| crystal | space group | system | theory | V/N [Å^3/atom] | measured |
|---|---|---|---|---|---|
| La2CuZnSi2 | P-6m2, #187 | - | r²SCAN | 22.1 | - |
| CaSiN2 | I-42d, #122 | - | r²SCAN | 12.0 | CaSiN2 (Pbca): volume = 12.11 Å³/atom (150 K, diffraction) |
| MgTi5 | P-6m2, #187 | at p = 15 GPa | r²SCAN+D3(BJ)-ATM | 15.7 | - |
| CuInSiSe4 | I-4, #82 | - | r²SCAN | 25.2 | - |
| InAu2ZnAl | P3m1, #156 | - | SevenNet-0 (machine-learned potential) | 19.9 | - |
| HgBeZn2S2Se2 | P2, #3 | - | r²SCAN | 21.1 | - |
| CaLi4P2 | R-3m | - | HSE | 16.4 | - |
| Al2Ga2SbAs3 | Pmm2, #25 | - | LDA | 23.7 | - |
| Ag2AlGaSSe3 | P1, #1 | - | LDA | 22.6 | - |
| NbPtS3Se | P3m1, #156 | - | rVV10 | 20.6 | - |
| LiNaSO4 | I-4, #82 | - | GGA-PBEsol | 13.6 | LiNaSO4 (P31c): volume = 11.83 Å³/atom (296 K, diffraction) |
| ZnGa2 | Fm-3m, #225 | - | PET-OMat-S (machine-learned potential) | 19.1 | - |
| Ag2HgSiS2Se2 | C2, #5 | - | PET-OMat-S (machine-learned potential) | 24.7 | - |
| Bi2O2S | P-3m1, #164 | -2% isotropic strain within the (0001) plane | SOGGA11 | 18.0 | - |
| Zr3MoIr2 | Cmmm, #65 | - | mBEEF | 17.5 | - |
| Ti4RhPd | P4/mmm, #123 | - | PET-OMat-S (machine-learned potential) | 15.8 | - |
| scheelite-type SrWO4 | - | - | r²SCAN+D3(BJ) | 14.5 | - |
| LiSrBi | P63/mmc | - | r²SCAN | 29.6 | - |
| Hf2CuAl | Amm2, #38 | - | GGA-PBEsol | 17.6 | - |
| Nb2TaMo | Fm-3m, #225 | - | optB88-vdW | 17.5 | - |
| K2PbBiSb | Ima2, #46 | - | HSE | 43.4 | - |
| SrRu2S4O2 | C2 | +2% biaxial strain in the (001) plane | GGA-PBEsol | 18.2 | - |
| Sc2PBi | P63/mmc | at 1 GPa | r²SCAN | 22.3 | - |
| Re3SnGe2 | P6/mmm, #191 | - | HSE12s | 17.8 | - |